Calculations on TiMn2 Laves phase with LDA yield a density of states N(E) averaged over approximately EF ± 0.4 eV of 1.364 states/eV per atom.
With optB86b-vdW, we obtain for N5 V8 in Cmmm, #65 a density of states N(E) averaged over approximately EF ± 0.4 eV of 0.777 states/eV per atom.
Calculations on Hf3 Ni2 Si3 in Cmcm, #63 (biaxially strained by +0.5% in the (001) plane) with LDA yield a density of states N(E) averaged over approximately EF ± 0.4 eV of 0.479 states/eV per atom.
With LAK, we obtain for Al2 C4 Mo3 Nb3 in P-3m1, #164 (-1% uniaxial deformation along [11-20]) a density of states N(E) averaged over approximately EF ± 0.4 eV of 0.481 states/eV per atom, an E(ε) − E(0) of 1.383 meV/atom and a uniaxial stress σ (positive in tension) of -3.335 GPa.
With PBEsol, we obtain for ordered SnSSe0.25Te0.75 in R3m, #160 a density of states N(E) averaged over approximately EF ± 0.4 eV of 0.280 states/eV per atom.
Calculations on C5 Ge2 Si5 in Cm, #8 (external pressure of 3 GPa) with PBE (remark: doubtful) yield a density of states N(E) averaged over approximately EF ± 0.4 eV of 0.132 states/eV per atom.
Calculations on 9R Li in R-3m with r2SCAN yield a density of states N(E) averaged over approximately EF ± 0.4 eV of 0.431 states/eV per atom.
With rSCAN, we obtain for orthorhombic PVO4 in Cmcm, #63 (nonmagnetic calculation) a density of states N(E) averaged over approximately EF ± 0.4 eV of 0.735 states/eV per atom.
With r²SCAN+rVV10, we obtain for C8 Mo1 Si7 in R3m, #160 a density of states N(E) averaged over approximately EF ± 0.4 eV of 0.131 states/eV per atom.
Calculations on MnFePtPd9 in P3m1 with PBEsol yield a density of states N(E) averaged over approximately EF ± 0.4 eV of 1.048 states/eV per atom, a degree of spin polarisation around EF of -19.82 % and a maximum local spin moment of 3.991 Bohr magnetons.
With PBEsol, we obtain for Ag5 In3 Sb4 in Pmm2, #25 (+3.6% shear, axes [001] and [010]) (remark: doubtful) a density of states N(E) averaged over approximately EF ± 0.4 eV of 0.378 states/eV per atom.
With WC, we obtain for WMoSi4 in Cmme (+1% biaxial strain in the (010) plane) a density of states N(E) averaged over approximately EF ± 0.4 eV of 0.118 states/eV per atom.
Calculations on ordered Si1.5Ge0.5C in Pmm2, #25 (biaxially strained by +0.8% in the (010) plane) with PBE+D3(BJ) yield a density of states N(E) averaged over approximately EF ± 0.4 eV of 0.139 states/eV per atom.
With PBEsol, we obtain for La1 Mg2 Ni9 in R-3m, #166 a density of states N(E) averaged over approximately EF ± 0.4 eV of 1.021 states/eV per atom and a maximum local spin moment of 0.257 Bohr magnetons.
Calculations on CPb3 in Pm (-3.6% uniaxial strain along [100]) with PBEsol yield a density of states N(E) averaged over approximately EF ± 0.4 eV of 0.381 states/eV per atom, an E(ε) − E(0) of 2.418 meV/atom and a uniaxial stress σ (positive in tension) of -0.657 GPa.
Calculations on Ta3Nb4N7 in C2/m (at 3 GPa) with r2SCAN yield a density of states N(E) averaged over approximately EF ± 0.4 eV of 0.365 states/eV per atom.
With PBE, we obtain for Au2 Cu1 Sn3 in C2/m, #12 (-2% uniaxial deformation along [010]) a density of states N(E) averaged over approximately EF ± 0.4 eV of 0.375 states/eV per atom and a uniaxial stress σ (positive in tension) of -0.666 GPa.
Calculations on Si8 Ta1 Ti2 Zr1 in Pmm2, #25 with LDA yield a density of states N(E) averaged over approximately EF ± 0.4 eV of 0.349 states/eV per atom.
With WC, we obtain for ferrous oxide in I-4m2, #119 (external pressure of 6 GPa) a density of states N(E) averaged over approximately EF ± 0.4 eV of 0.903 states/eV per atom and a maximum local spin moment of 1.827 Bohr magnetons. When FeO (Fm-3m) is measured, the ordered moment is 4.03 μB (for Fe, for the composition Fe₀.₉₉O, at 8 K, by neutron diffraction, on a powder).
With r2SCAN, we obtain for C3 Si3 Ta5 Ti1 in Cm, #8 a density of states N(E) averaged over approximately EF ± 0.4 eV of 0.395 states/eV per atom.
With PBE+rVV10L, we obtain for ordered W0.5Mo0.5 in R-3m, #166 a density of states N(E) averaged over approximately EF ± 0.4 eV of 0.563 states/eV per atom.
Calculations on Fe1 Mn1 Ni9 Pt1 in P3m1, #156 with PBE yield a density of states N(E) averaged over approximately EF ± 0.4 eV of 1.072 states/eV per atom, a degree of spin polarisation around EF of -42.30 % and a maximum local spin moment of 3.238 Bohr magnetons.
With PBE+D3(BJ), we obtain for SnGeSe4 in P-3m1 (+4.5% shear strain between [0001] and [1-100]) a density of states N(E) averaged over approximately EF ± 0.4 eV of 0.261 states/eV per atom, an E(ε) − E(0) of 0.260 meV/atom and a σ_shear of 0.159 GPa.
Calculations on Re1 S8 Ti1 W2 in P3m1, #156 with PBEsol (remark: doubtful) yield a density of states N(E) averaged over approximately EF ± 0.4 eV of 0.302 states/eV per atom and a degree of spin polarisation around EF of 11.43 %.
Calculations on C1 N2 Nb3 in C2/m, #12 (biaxially strained by -0.75% in the (001) plane) with PBEsol yield a density of states N(E) averaged over approximately EF ± 0.4 eV of 0.423 states/eV per atom, an E(ε) − E(0) of 2.453 meV/atom and an average in-plane stress (tensile positive) of -4.708 GPa.
Calculations on δ-MoN in P63mc (+2% biaxial strain in the (0001) plane) with PBEsol yield a density of states N(E) averaged over approximately EF ± 0.4 eV of 0.387 states/eV per atom, an E(ε) − E(0) of 14.17 meV/atom and an average in-plane stress (tensile positive) of 11.57 GPa.
With r²SCAN+D3(BJ), we obtain for ordered Hf0.5Zr0.5TaTe4 in P2/m, #10 (+2.4% [010] uniaxial strain, lateral dimensions fixed) a density of states N(E) averaged over approximately EF ± 0.4 eV of 0.431 states/eV per atom, an E(ε) − E(0) of 4.002 meV/atom and a uniaxial stress σ (positive in tension) of 1.937 GPa.
Calculations on SnC4Si in P3m1 with PBE yield a density of states N(E) averaged over approximately EF ± 0.4 eV of 0.218 states/eV per atom.
Calculations on ordered Ba0.5Sr0.5RuO3 in Imm2, #44 with r2SCAN yield a density of states N(E) averaged over approximately EF ± 0.4 eV of 0.282 states/eV per atom, a degree of spin polarisation around EF of -66.40 % and a maximum local spin moment of 1.415 Bohr magnetons.
Calculations on Hf4S5Te3 in Pm (+3% uniaxial strain along [010], other dimensions held) with rev-vdW-DF2 (remark: doubtful) yield a density of states N(E) averaged over approximately EF ± 0.4 eV of 0.106 states/eV per atom.
Calculations on Ti4GeSi7 in C2 (+1% uniaxial strain along [001]) with r2SCAN (remark: doubtful: the average over energy may be far from the value at the Fermi level itself, and can even change the other way) yield a density of states N(E) averaged over approximately EF ± 0.4 eV of 0.336 states/eV per atom.
Calculations on Hf1 Nb1 O8 Zr2 in P-4m2, #115 with r2SCAN (remark: doubtful) yield a density of states N(E) averaged over approximately EF ± 0.4 eV of 0.251 states/eV per atom.